{"formula": "C15 ZrW2", "observed": "volume = 18.51 Å³/atom (diffraction)", "xc": "DFT-r2SCAN", "volume [Å³ per atom]": 18.5}
{"formula": "ZrTeO4", "sg": "P2_1/c", "xc": "r2SCAN+rVV10", "volume [Å³ per atom]": 13.1}
{"formula": "(001)-oriented Sc2Ni2SnSb surface", "sg": "P-4m2", "xc": "DFT-r2SCAN", "adsorption energy of whole CH4 in r2SCAN [eV]": -0.21}
{"formula": "YTaON2", "sg": "Cc", "case": "(001) surface", "xc": "DFT-r2SCAN", "surface energy [J/m²]": 1.71}
{"formula": "Ba in Al10Ga26N36", "xc": "VASP (PBE)", "level above the valence edge [eV]": 0.9783, "log10 of the hole capture coefficient [cm³/s]": -13.6, "DLTS peak temperature [K]": 679, "radiative electron capture coefficient [10⁻¹³ cm³/s]": 0.572}
{"formula": "(010)-oriented CrB-type yttrium monosilicide surface", "sg": "Cmcm", "xc": "DFT-r2SCAN", "surface energy [J/m²]": 1.09}
{"formula": "magnesium", "sg": "P6_3/mmc", "observed": "Mg (hcp, P63/mmc): cohesive energy = 1.53 eV per atom (0 K); Mg (phase not stated): density = 1.74 g/cm³ (hexagonal)", "xc": "DFT-r2SCAN", "density [g/cm³]": 1.65, "cohesive energy [eV/atom]": 1.58, "states at Fermi level [per eV per atom]": 0.394}
{"formula": "(01-11)-oriented Pd2In3 surface", "sg": "P-3m1", "xc": "RPBE", "adsorption energy of C by RPBE [eV]": 4.51, "adsorption energy of CH3 by RPBE [eV]": 0.93, "adsorption energy of C less that of CH3 by RPBE [eV]": 3.58}